First-principles data

| formula | space group | system | theory | formation energy from the elements [eV per atom] | experiment |
|---|---|---|---|---|---|
| MnFe4Rh2 | I4/mmm | - | DFT-r2SCAN | -0.2 | - |
| Ag₄SrCu₂O₈ | I4/mmm | - | DFT-r2SCAN | -0.7 | - |
| KTiF5 | P63/mmc | - | DFT-PBE | -3.3 | - |
| γ-CsPbI3 | Pnma | - | r2SCAN+rVV10 | -1.2 | formation enthalpy -538.9 kJ/mol (solution calorimetry in DMSO) |
| rhombohedral BiAlO₃ | R3c | - | DFT-r2SCAN | -2.3 | - |
| Ti₄Nb₃Ga | Im-3m | - | DFT-PBE | -0.1 | - |
| LuMgNi₂As₂ | P6₃/mmc | - | DFT-r2SCAN | -0.8 | - |
| HPOF₂ | Pnma | - | r2SCAN+rVV10 | -2.0 | - |
| Cs2Cr3SbTe2 | Amm2 | - | DFT-r2SCAN | -0.5 | - |
| Mn4FeCo2Pt | P4/nmm | - | DFT-r2SCAN | -0.3 | - |
| PaBeGe | I4₁md | - | DFT-r2SCAN | -0.4 | - |
| Li₅SrMgN₃ | R3m | - | DFT-r2SCAN | -0.6 | - |
| Ba2SrTe4 | C2/m | - | r2SCAN+rVV10 | -1.7 | - |
| SrRuNbO₆ | P-31m | - | DFT-r2SCAN | -2.4 | - |
| LuZnSi | P6₃/mmc | - | DFT-r2SCAN | -0.6 | - |
| CoMn₂F₆ | Immm | - | r2SCAN+U | -2.7 | - |
| LuAgSe2 | R-3m | - | r2SCAN+rVV10 | -1.3 | - |
| Pd₅Sn₃ | Pbam | - | DFT-PBE | -0.5 | - |
| Sc₃Ti₂C₅ | R-3m | - | DFT-r2SCAN | -0.7 | - |
| BiCuSCl₂ | Cmc2₁ | - | DFT-r2SCAN | -0.7 | - |
| Rb3TaS4 | I-43m | - | r2SCAN+rVV10 | -1.4 | - |
| TiNbSi | P-62m | - | DFT-r2SCAN | -0.6 | - |
| Zr₃Pt₂Ga | Fd-3m | - | DFT-r2SCAN | -0.9 | - |
| palladium(II) fluoride | I4₁/amd | - | DFT-r2SCAN | -1.3 | PdF2 (P42/mnm): formation enthalpy -495 kJ/mol (at 298 K, by solution calorimetry) |
| Ba₂PbI₆ | P-62m | - | HSE06+D3 | -1.6 | - |
| Co₅ZnAl₄ | C2/m | - | DFT-r2SCAN | -0.4 | - |
| LiCo₂BO₄ | I-42m | - | DFT-r2SCAN | -1.8 | - |
| CsSnBi | Imm2 | - | PBE0 | -0.3 | - |
| KMnBr₃ | Pnma | - | r2SCAN+U+rVV10 | -1.6 | - |
| strontium dichromate | Cmme | no spin | DFT-r2SCAN | -2.2 | - |
| RhIr2Te3Cl3 | C2/m | - | r2SCAN+D4 | -0.5 | - |
| Mg₂ScRuO₆ | P-1 | - | DFT-r2SCAN | -2.5 | - |